{"formula": "ordered Ni3Ge0.5Si0.5", "sg": "P4/mmm, No. 123", "case": "(001) biaxial strain, ε = +1%", "xc": "PET-OMAD-S (machine-learned potential)", "mean atomic volume [Å³/atom]": 10.7}
{"formula": "AuInAsI", "sg": "P3m1, No. 156", "xc": "PBE+D3(BJ)", "mean atomic volume [Å³/atom]": 29.3}
{"formula": "AuBiS2", "sg": "P3m1, No. 156", "xc": "revPBE+D3(BJ)", "mean atomic volume [Å³/atom]": 25.3}
{"formula": "divanadium pentoxide (V2O5)", "sg": "I4/mmm, No. 139", "case": "under 7.5 GPa pressure", "xc": "PET-OMat-S (machine-learned potential)", "mean atomic volume [Å³/atom]": 15.1, "experiment": "V2O5 (Pmmn) at ambient pressure: volume 12.80 Å³/atom (292 K, diffraction)"}
{"formula": "Ga2Al2PSb3", "sg": "Pm, No. 6", "case": "(001) biaxial strain, ε = +2.25%", "xc": "DFT-r2SCAN", "mean atomic volume [Å³/atom]": 27.7}
{"formula": "beta-trisilicon tetranitride", "sg": "P63/m, No. 176", "case": "(0001) biaxial strain, ε = +2.4%", "xc": "SevenNet-l3i5 (machine-learned potential)", "mean atomic volume [Å³/atom]": 11.0, "experiment": "unstrained Si3N4 (P63/m): volume 10.40 Å³/atom (295 K, diffraction)"}
{"formula": "4H-carbon", "case": "ε_[0001] = +0.8%, uniaxial", "xc": "PET-OMat-S (machine-learned potential)", "mean atomic volume [Å³/atom]": 5.8, "experiment": "unstrained C (Fd-3m): volume 5.67 Å³/atom (283 K, diffraction)"}
{"formula": "CrMoO6", "sg": "P4/mmm, No. 123", "case": "under 5 GPa pressure", "xc": "MACE-MPA-0 (machine-learned potential)", "mean atomic volume [Å³/atom]": 13.2}
{"formula": "Ni3Sn2Bi2", "sg": "C2/m, No. 12", "xc": "WC", "mean atomic volume [Å³/atom]": 19.2}
{"formula": "CsCl-type PtHf", "xc": "DFT-PBE", "mean atomic volume [Å³/atom]": 18.4, "experiment": "volume 16.85 Å³/atom (diffraction)"}
{"formula": "PbBr2", "sg": "R-3m", "case": "started as R-3m (form 1)", "xc": "rVV10", "mean atomic volume [Å³/atom]": 35.7, "experiment": "PbBr2 (Pnma): volume 30.32 Å³/atom (diffraction)"}
{"formula": "Ag3Cu2CoSn2", "sg": "R3m, No. 160", "xc": "MACE-MPA-0 (machine-learned potential)", "mean atomic volume [Å³/atom]": 16.9}
{"formula": "Ba2ZrHfO6", "sg": "Fm-3m, No. 225", "xc": "MACE-MPA-0 (machine-learned potential)", "mean atomic volume [Å³/atom]": 15.1}
{"formula": "TaNbO5", "sg": "Pm", "case": "-3% uniaxial strain along [001]", "xc": "MACE-MPA-0 (machine-learned potential)", "mean atomic volume [Å³/atom]": 14.2}
{"formula": "ordered Hf0.5Ti0.5N", "sg": "P4/mmm, No. 123", "case": "(001) biaxial strain, ε = +2%", "xc": "DFT-PBEsol", "mean atomic volume [Å³/atom]": 10.8}
{"formula": "CsRbPb2F6", "sg": "P4/mmm, No. 123", "xc": "DFT-PBE", "mean atomic volume [Å³/atom]": 23.5}